DFT results

RuAsSe (P21/c), (001) surface, 8.5 Å film | HSE06 (remark: doubtful) | electron work function: 4.9 eV
KInSbH (R3m) | HSE06 | ΔE$_f$: -0.3 eV atom⁻¹
TaPt2 (I4/mmm) | HSE03+SOC | density of states N(E) averaged over approximately E$_F$ ± 0.2 eV: 0.342 states/eV per atom | average band velocity magnitude at E$_F$: 5.682 10⁵ m/s
La$_4$SnPbO$_{10}$ (P2/m) | HSE06 | bulk modulus K: 154 GPa
La$_3$Y$_5$ScGa$_6$ (F222) | r2SCAN | density ρ: 5.436 g cm⁻³ | average distance from each atom to its closest neighbor: 2.875 Å | lattice constant a: 6.509 Å | unit cell dimension b: 12.73 Å | lattice constant c: 19.53 Å | mean nearest-neighbour (NN) distance of scandium for a coordination number of 8: 3.101 Å
ThCr2Si2-type HoFe2Si2 (I4/mmm), (100) surface, 3.9 Å film | PBEsol (remark: doubtful) | height difference between the highest and lowest nuclei in the film: 2.616 Å
PbSnSSe (P2/m), Bi$_\text{Pb}$ center (next to 4 S and 2 Se), 1 in 8 | HSE06 (remark: doubtful: the cells may differ in a second way, such as a distortion that only some of them made, so their differences needn't come from the stated change) | ΔE$_{sub}$: 0.9 eV
MgCd$_3$HgSeTe$_4$ (Cm) | MACE-MPA-0+D3(BJ) (machine-learned potential) | average volume per atom: 34 Å^3/atom
Ca2Ir4ZnGa3 (P-4m2), neutral H interstitial, 40-atom cell | r²SCAN+D3(BJ) | density of states N(E) averaged over approximately E$_F$ ± 0.4 eV: 0.354 states/eV per atom
Pd7Ni5, (100) film, about 11 Å thick, with Cu for the outermost Ni | PBEsol | net spin moment: 0.4 Bohr magnetons per atom
YLuZr2Co2Ni2Al2 (Pmm2) | MACE-MPA-0 (machine-learned potential) | polycrystalline shear wave velocity: 2.240 km s⁻¹ | θ$_D$^el: 290.7 K
SrCu$_2$As$_2$ (100) (P4/nmm), 10.6 Å film | PBEsol | calculated band gap E$_g$: 0.0 eV [measured: bulk SrCu2As2 (I4/mmm): band gap = 0 eV (metallic, no gap)]
HfNb2N (P4/nmm), (100) surface, 6.5 Å film | mBEEF | density of states N(E) averaged over approximately E$_F$ ± 0.2 eV: 0.898 states/eV per atom
L10 AuCu (P4/mmm), Co$_\text{Cu}$ center, 1 in 16 | LDA | density of states N(E) averaged over approximately E$_F$ ± 0.4 eV: 0.384 states/eV per atom | total magnetic moment per cell: 1.553 μB | largest single-site spin moment (m$_{max}$): 1.557 μB
Al$_4$C$_2$SSe (I-4), Cl$_\text{Se}$ center, 1 in 8 | HSE06 | calculated widest band gap in the vicinity of the Fermi level: 2.200 eV | calculated HOMO-LUMO gap: 0.000 eV
Sc$_2$Pt$_{11}$AuIn$_2$ (I4/mmm) | r2SCAN | average volume per atom: 16 Å^3/atom
SnGeIn$_4$Se$_8$ (R3m), neutral V$_\text{Se}$ center (next to 4 In), 28-atom cell, from the pure elements | r2SCAN | formation enthalpy: 1.6 eV
Hf$_4$Zr$_2$CN$_5$ (C2/m) | PBEsol | bulk modulus K: 272 GPa
GdCoB$_2$ (Cc) | PET-OMat-S (machine-learned potential) | isotropic shear modulus μ (Hill approximation): 49.56 GPa | polycrystalline Young's modulus (Hill): 132.1 GPa | highest Γ-point phonon frequency of the simulation cell: 914.0 1/cm | ν$_{VRH}$: 0.333 | aggregate compressional wave velocity V$_P$: 5.264 km s⁻¹ | polycrystalline shear wave velocity: 2.634 km s⁻¹
Fe$_9$O$_{10}$ (P-1) | PBEsol (remark: not the ground state) | density of states N(E) averaged over approximately E$_F$ ± 0.4 eV: 0.714 states/eV per atom | degree of spin polarisation around E$_F$: -53.83 % | largest single-site spin moment (m$_{max}$): 3.620 μB
TiTa2Ru5Al2 (P4/mmm), (101) surface, 12.1 Å film | r2SCAN | average distance from each atom to its closest neighbor: 2.557 Å | height difference between the highest and lowest nuclei in the film: 11.13 Å | shortest interatomic contact: 2.434 Å
Cu4InSb (F-43m), Ge substituting for Sb, 1 in 4 | r2SCAN | calculated HOMO-LUMO gap: 0.000 eV
VWMoRu (F-43m), (110) surface, 8.7 Å film | r²SCAN+SOC | electron work function: 4.8 eV
Pt$_5$Zn$_4$Ga (P4/mmm) | PET-MAD-S 1.6 (machine-learned potential) | bulk modulus K: 177 GPa